According to r2SCANh, La$_7$Ti$_8$MoSb$_8$O$_{48}$ in P312 (remark: the magnetic order is undecided) has a largest atomic magnetic moment of 1.95 μ_B and a J$_s$ of 0.04 T. According to RPBE, the (001) surface of PtGe2 in Pnnm has a specific surface energy of 0.75 J m⁻². At the G0W0 with spin-orbit coupling level, ordered Mg$_{0.25}$Zn$_{0.75}$S in P$\bar{4}$3m shows a theoretical band-gap energy of 4.00 eV. Measurements on Mg0.25Zn0.75S (alloy, P63mc) find a band gap of 3.95 eV (film, 300 K, optical transmission). At the r2SCAN+D4 level, ScSe$_2$S in Cmcm shows a V/N of 20.1 Å³/atom. At the DD-r2SCANH with spin-orbit coupling level, YAg$_3$P$_2$S$_8$ in C2/c shows a theoretical band-gap energy of 3.38 eV. According to DFT-HSE06, Mg6GeO8 in Fm-3m has a theoretical band-gap energy of 6.23 eV. According to DFT-r2SCAN, Nb$_7$Pt in R$\bar{3}$m has a V/N of 17.6 Å³/atom. At the DFT-r2SCAN level, a (10$\bar{1}$) slab of Pd$_6$Ag$_3$Ge in P2$_1$/m shows a specific surface energy of 1.34 J m⁻². At the DFT-HSE06 level, hexagonal ErInO$_3$ (remark: 4f levels left out) shows a theoretical lowest direct bandgap of 3.77 eV. According to DFT-r2SCAN, CaScIn$_6$ in P4/mmm has a bulk modulus B of 52 GPa. According to r2SCAN+U, MnRh2O4 in Fd-3m has a theoretical lowest direct bandgap of 1.31 eV and a theoretical energy gap including spin-orbit interaction of 1.28 eV. According to r2SCAN+rVV10, Li$_2$OsO$_4$ in P$\bar{1}$ has a largest atomic magnetic moment of 0.68 μ_B, a J$_s$ of 0.00 T and a magnetic energy difference ΔE = E$_{other}$ − E$_{FM}$ (lowest-energy other order) of -79 meV per magnetic atom. At the HSE06+MBD-FI (on r2SCAN+rVV10's structures) level, InSbSe in Pm (scheme: MBD-FI, parts: layers) shows an E$_{exf}$ (HSE06+MBD-FI) of 13.4 meV/Å^2. At the r2SCAN+rVV10 level, SrPd$_6$Ga$_4$ in P$\bar{6}$m2 shows a bulk modulus B of 135 GPa. At the DD-r2SCANH with spin-orbit coupling level, ZnAlSbTe in R3m shows a theoretical band-gap energy of 1.99 eV. According to DFT-r2SCAN, NbCd$_8$Zn$_7$Si$_{16}$P$_{32}$ in C2 has a mass density of 3.72 g/cm3 and a crystal binding energy relative to isolated atoms of 3.56 eV/atom.